At the optB86b-vdW level, Co3Pt (Pm-3m) shows a magnetic moment per atom of 1.36 μB/atom.
According to DFT-LDA, TiCo2Al (Fm-3m) (on the lattice of TiAg2Al) has a magnetic moment per atom of 0.25 μB/atom. Measurements on unstrained TiCo2Al (L2_1, Fm-3m) find a saturation moment per atom of 0.175 μB.
At the OFR2 level, Fe2Co (I4/mmm) (at 12 GPa) shows a magnetic moment per atom of 2.33 μB/atom.
According to DFT-LDA, La2Co2PbSi (P4mm) (with the lattice vectors of La2Co2GeSi) has a magnetic moment per atom of 0.10 μB/atom.
At the HSEsol level, BaMnWO6 (P312) shows a magnetic moment per atom of 0.33 μB/atom.
At the r2SCAN meta-GGA level, Be3Mn3Se4Te2 (P3m1) (remark: not the ground state) shows a magnetic moment per atom of 1.25 μB/atom.
At the DFT (PBEsol) level, MnGa2S4 (I-4) (-1.5% biaxial strain in the (001) plane) shows a magnetic moment per atom of 0.71 μB/atom.
At the OFR2 level, WRuCoNi (Pmmm) (+3% (001) biaxial strain) shows a magnetic moment per atom of 0.23 μB/atom.
At the PBEsol+SOC level, Cu3Au-type MnPt3 shows a magnetic moment per atom of 1.04 μB/atom. Experimentally, it has a saturation moment per atom of 1.01 μB.
At the DFT-LDA level, NaPVO4 (I-4) (with the lattice vectors of NaBVO4) shows a magnetic moment per atom of 0.43 μB/atom.
At the r²SCAN50 level, ordered Cs0.5Rb1.5NiO2 (Amm2) shows a magnetic moment per atom of 0.40 μB/atom.
According to r2SCAN meta-GGA, MgMoF6 (R-3) (remark: doubtful: it relaxed to a cell whose proportions differ from the given one's by over 8%) has a magnetic moment per atom of 0.25 μB/atom.
At the BLYP level, VAu3 (I4/mmm) (remark: not the ground state) shows a magnetic moment per atom of 0.66 μB/atom.
At the optB86b-vdW level, TiAu3In2 (P4/mmm) shows a magnetic moment per atom of 0.14 μB/atom.
At the HSEsol level, CoNi3Cu2 (P3m1) shows a magnetic moment per atom of 0.72 μB/atom.
According to DFT (PBEsol), hexagonal InFeO3 (external pressure of 9 GPa) (remark: not the ground state) has a magnetic moment per atom of 0.54 μB/atom.
According to r²SCAN+SOC, CrN (P-6m2) (on the lattice of MoN) has a magnetic moment per atom of 0.76 μB/atom.
According to r2SCAN meta-GGA, V3Mn6AlGa2 (Immm) (remark: doubtful) has a magnetic moment per atom of 1.09 μB/atom.
According to WC, MnCo2Ge (Fm-3m) has a magnetic moment per atom of 1.25 μB/atom. In experiments on it, the saturation moment per atom is 1.28 μB (L21, spontaneous magnetisation at 4.2 or 5 K).
At the AM05+U level, cubic Laves phase NdIr2 shows a magnetic moment per atom of 1.07 μB/atom. As measured, NdIr2 (Fd-3m) has a saturation moment per atom of 0.533 μB (MgCu2 type, 0 K).
According to MS-B86bl, TiNiGe (P-6m2) (with the lattice vectors of TiIrGe) (remark: doubtful) has a magnetic moment per atom of 0.04 μB/atom.
At the r²SCAN+D3(BJ) level, AlCrO2Cl2 (Pmm2) shows a magnetic moment per atom of 0.50 μB/atom.
According to DFT (PBEsol), MnAl (P4/mmm) has a magnetic moment per atom of 0.92 μB/atom.
At the DFT-LDA level, Fe2Ni3Au (P4/mmm) (with the lattice vectors of Fe2Ni3Cu) shows a magnetic moment per atom of 1.07 μB/atom.